Computed values

* orthorhombic Rb3CrS4 (Fmm2): r²SCAN max. atomic moment 1.08 μB, net magnetization 0.05 T, magnitude of the spin polarization at the Fermi level 100 %, energy change from FM to the most stable non-FM ordering 7 meV per magnetic atom
* NaLiSb2O6 (P-31m): HSE06 calculated band gap 4.84 eV
* triclinic Li2Fe4O7 (P1): r2SCAN+U formation energy -1.79 eV/atom
* Cs2MoCl4 (P4/mmm): HSEsol calculated direct band gap 3.14 eV, density 3.30 g/cm^3, E_hull (compound itself excluded from the hull) 52 meV/atom
* CsPtUNSe (P4/nmm): GGA-PBE magnetic moment per atom 0.28 μB/atom
* orthorhombic RbCH4(HF2) (Imm2): r2SCAN+D3 density 2.27 g/cm^3, E_hull (compound itself excluded from the hull) 38 meV/atom
* tetragonal AgCa2YSe4 (I4/mmm): r2SCAN+rVV10 density 4.96 g/cm^3, E_hull (compound itself excluded from the hull) 23 meV/atom, E_coh per atom 4.70 eV/atom
* monoclinic As2O3 (P2_1/c): GGA-PBE calculated band gap 3.77 eV [experiment: As2O3 (phase not stated): band gap 4.0 eV]
* rhombohedral RbIrF6 (R-3m): r²SCAN formation energy -2.15 eV/atom
* Cs2TaNbTe6 (Fm-3m): r²SCAN magnetic moment per atom 0.00 μB/atom
* triclinic NaRuO2 (P-1), no spin: r2SCAN+rVV10 volume per atom 10.5 Å³/atom [experiment: NaRuO2 (R-3m): volume 10.84 Å³/atom (diffraction)]
* NaCu3ZrS4 (P-43m): r²SCAN volume per atom 21.1 Å³/atom